| Crystal | Symmetry | Case | Theory | Remark | Result | measured |
|---|---|---|---|---|---|---|
| cubic CrCu3Se4 | P-43m, no. 215 | - | DFT-PBEsol | - | elastic stiffness constant C44 16.42 GPa; largest single-site spin moment (m_max) 1.247 μ_B; isotropic Poisson ratio (VRH) 0.295; vL (polycrystal) 3.388 km/s; polycrystalline shear wave velocity 1.826 km/s; Debye temperature (elastic) 220.0 K | - |
| hexagonal Mg2Mo3O8 | P6_3mc, no. 186 | - | DFT (r2SCAN) | doubtful: the cells may differ in a second way, such as a distortion that only some of them made, so their differences needn't come from the stated change | lowest Γ-point phonon frequency excluding acoustic modes (imaginary reported as negative) 64.45 cm⁻¹ | - |
| BeCu2Cl4 | I-42m | at 16 GPa | MN12-L | - | calculated direct gap Eg,dir 3.093 eV | - |
| In7AlSb8 | R3m | - | DFT-PBEsol | - | ΔEf -0.07 eV/atom | - |
| zinc-blende MgSe | F-43m | -2.4% biaxial strain in the (111) plane | DFT (r2SCAN) | - | V/N 25.4 Å^3/atom | - |
| trigonal Li6NI3 | P-3m1, no. 164 | - | TPSS | - | ΔEf -0.92 eV/atom | - |
| tetragonal MoNi2Al | P4/mmm, no. 123 | - | DFT (r2SCAN) | doubtful | mean magnitude of the group velocity on the Fermi surface 3.485 10⁵ m/s | - |
| rhombohedral In3Al2P2As3 | R3m, no. 160 | - | HISS | - | calculated VBM–CBM gap 1.88 eV | - |
| rhombohedral Sr2PtCo3 | R-3m, no. 166 | - | DFT-PBEsol | - | electronic density of states near the Fermi level (within about 0.2 eV) 1.218 states/eV per atom; spin polarisation in the vicinity of the Fermi level -59.19 %; Voigt–Reuss–Hill shear modulus 34.85 GPa; modulus of elasticity (Hill average) 93.10 GPa; elastic stiffness constant C11 146.2 GPa; elastic stiffness constant C12 79.34 GPa | - |
| rammelsbergite (NiAs2) | Pnnm, no. 58 | - | TM | - | V/N 15.9 Å^3/atom | volume = 16.29 Å³/atom (diffraction) |
| 3R-MoS2 | R3m, no. 160 | - | BEEF-vdW | - | V/N 19.5 Å^3/atom | volume = 17.61 Å³/atom (diffraction) |
| Sr2Bi2O7 | Imma | +1% biaxial strain in the (010) plane | MACE-MPA-0 (machine-learned potential) | - | strain energy Es 1.586 meV/atom; mean in-plane stress σ∥ (positive = tensile) 1.585 GPa | - |